triclinic Cs₂ThH₂S₄ (P1̄, triclinic) was studied in HSE06, where its volume per atom equals 29.2 A^3/atom.
Within PET-MAD-S 1.6 (machine-learned potential), body-centered tetragonal tin (I4/mmm) is found to have a volume per atom of 27.0 A^3/atom. Experimentally, it has a volume of 29.51 Å³/atom (diffraction).
hafnium gold nitride (HfAuN) (Pmmn) was studied in PBEsol, where its volume per atom equals 15.6 A^3/atom.
potassium uranate (I4/mmm) was studied in HSE06, where its volume per atom equals 17.8 A^3/atom. In experiments on it, the volume is 17.62 Å³/atom (diffraction).
the V-Al compound V$_{3}$Al (Fm$\bar{3}$m) was studied in r²SCAN, where its volume per atom equals 13.7 A^3/atom.
Within PBEsol, zirconium zinc bismuth antimonide (Zr$_{6}$ZnBiSb) (P$\bar{6}$) is found to have a volume per atom of 21.7 A^3/atom.
the Pd-Sn compound Pd$_{5}$Sn (Cmme) was studied in r²SCAN, where its volume per atom equals 15.6 A^3/atom.
Within r²SCAN, SnZr$_{2}$STe$_{4}$Se (Cm) (remark: doubtful: it relaxed to a cell whose proportions differ from the given one's by over 8%) is found to have a volume per atom of 31.5 A^3/atom.